Task: estimate the r²SCAN result for RuNb3 (space group No. 123).
Answer: average volume per atom 17 Å^3/atom

Task: estimate the PET-OMAD-S (machine-learned potential) result for MoTi (space group No. 227).
Answer: average volume per atom 15 Å^3/atom

Q: What does PBEsol give for Li3SO4F (space group No. 215)?
A: The average volume per atom is 10 Å^3/atom.

Q: What does r2SCAN+D3(BJ)+SOC give for SnPt2Se6 (space group P-3m1) (+0.5% biaxial strain in the (0001) plane)?
A: The average volume per atom is 23 Å^3/atom.

Q: What does SevenNet-0 (machine-learned potential) give for β-molybdenum digermanide (ε_[001] = -0.8%, uniaxial)?
A: The average volume per atom is 15 Å^3/atom.
As measured, unstrained MoGe2 (Pnma) has a volume of 15.65 Å³/atom (diffraction).

Task: estimate the HSEsol+SOC result for Al4InSbAs4 (space group No. 160) (under biaxial strain of +1% in the (11-20) plane).
Answer: average volume per atom 25 Å^3/atom

Task: estimate the PBEsol result for PdFe7 (space group No. 166).
Answer: average volume per atom 12 Å^3/atom

Task: estimate the PBEsol result for Al2In2PSb3 (space group No. 156).
Answer: average volume per atom 29 Å^3/atom

Q: What does PET-MAD-S 1.6 (machine-learned potential) give for La2AgIn3 (space group P3m1) (at 3 GPa)?
A: The average volume per atom is 26 Å^3/atom.

Q: What does LDA give for TaSi (space group Cmcm)?
A: The average volume per atom is 15 Å^3/atom.

Task: estimate the HSE06+D3 result for 1T-hafnium diselenide (space group No. 164).
Answer: average volume per atom 26 Å^3/atom

Q: What does GAM give for GaInCuLiTe4 (space group No. 82)?
A: The average volume per atom is 33 Å^3/atom.

Task: estimate the HSE06 result for Pt5Co (space group No. 189).
Answer: average volume per atom 15 Å^3/atom

Q: What does LDA give for Cd2HgZnSe4 (space group Cm) (-1.6% biaxial strain in the (001) plane)?
A: The average volume per atom is 26 Å^3/atom.

Q: What does PBEsol give for ScPtAg2 (space group P4/mmm) (at 10 GPa)?
A: The average volume per atom is 16 Å^3/atom.

Q: What does r²SCAN give for AuNb7 (space group No. 123) (at p = 16 GPa)?
A: The average volume per atom is 17 Å^3/atom.

Task: estimate the PET-MAD-S 1.6 (machine-learned potential) result for InGaAlBN4 (space group I-4).
Answer: average volume per atom 10 Å^3/atom

Q: What does PBEsol give for GaHBr (space group Immm)?
A: The average volume per atom is 25 Å^3/atom.

Q: What does PET-MAD-S 1.6 (machine-learned potential) give for Zn4Se3Te (space group No. 156)?
A: The average volume per atom is 24 Å^3/atom.

Task: estimate the r²SCAN result for YAg2NaCl6 (space group No. 148).
Answer: average volume per atom 26 Å^3/atom

Q: What does mBEEF give for AlGaB2N4 (space group No. 160) (under biaxial strain of +1% in the (0001) plane)?
A: The average volume per atom is 8 Å^3/atom.

Task: estimate the PET-OMAD-S (machine-learned potential) result for BaCsCl3 (space group No. 127).
Answer: average volume per atom 39 Å^3/atom

Task: estimate the PBEsol result for antiperovskite AlLu3C.
Answer: average volume per atom 21 Å^3/atom

Task: estimate the r2SCAN+rVV10 result for ZnRhRuZr (space group No. 47).
Answer: average volume per atom 15 Å^3/atom

Q: What does r2SCAN+D3(BJ) give for lanthanum indate (space group No. 194)?
A: The average volume per atom is 16 Å^3/atom.
As measured, LaInO3 (Pnma) has a volume of 13.97 Å³/atom (295 K, diffraction).

Q: What does rVV10 give for HgP2 (space group No. 194) (at p = 2 GPa)?
A: The average volume per atom is 22 Å^3/atom.

Q: What does rev-vdW-DF2 give for IrPdGe (space group P-62m)?
A: The average volume per atom is 15 Å^3/atom.

Q: What does PET-MAD-S 1.6 (machine-learned potential) give for Sn2SrS3 (space group No. 164)?
A: The average volume per atom is 26 Å^3/atom.

Q: What does WC give for indium monoxide (space group No. 139) (at p = 2 GPa)?
A: The average volume per atom is 18 Å^3/atom.

Task: estimate the Tersoff (force field) result for GeSi3 (space group No. 115).
Answer: average volume per atom 21 Å^3/atom

Task: estimate the SCAN result for ScPt2Sn (space group P4/mmm).
Answer: average volume per atom 17 Å^3/atom
Experimentally, ScPt2Sn (Fm-3m) has a volume of 17.28 Å³/atom (diffraction).

Task: estimate the r2SCAN+D3(BJ) result for Ba2LaTaSe6 (space group R-3).
Answer: average volume per atom 30 Å^3/atom